Calculated properties

formula & space group & case & expt. & functional & V/N [Å³ per atom] \\
\hline
GeSi$_6$C$_6$Sn & R3m & ε_[11$\bar{2}$0] = +1%, uniaxial & - & PBE & 12.5 \\
Sr$_2$TiSnO$_6$ & Fm$\bar{3}$m & - & - & PBE & 13.1 \\
NaBiTi$_2$O$_6$ (NBT) & R3 & - & - & PBE & 12.1 \\
SrTaNb$_2$O$_6$ & Amm2 & ε_[001] = -1.6%, uniaxial & - & LDA & 12.2 \\
alpha-quartz silicon(IV) oxide & P3$_1$21 & - & volume = 12.54 Å³/atom (diffraction) & Vashishta (force field) & 12.6 \\
Ta$_4$WTi$_2$C$_7$ & Cm & - & - & PET-MAD-S 1.6 (machine-learned potential) & 10.7 \\
Al$_2$AsP & R3m & - & - & PBE & 22.2 \\
RuCu$_2$Al$_6$ & I4/mmm & - & - & PBEsol & 16.1 \\
HfZr$_3$O$_8$ & P$\bar{4}$m2 & (001) in-plane biaxial strain of -1.5% & - & PET-OMat-S (machine-learned potential) & 11.2 \\
FeAl$_2$F$_9$ & P$\bar{3}$m1 & - & - & PBE & 13.1 \\
Re$_2$MoO$_9$ & Cmmm & - & - & PET-OMAD-S (machine-learned potential) & 14.6 \\
Ga$_2$PN & P$\bar{4}$m2 & atomic ordering with P$\bar{4}$m2 symmetry & - & PBEsol & 15.4 \\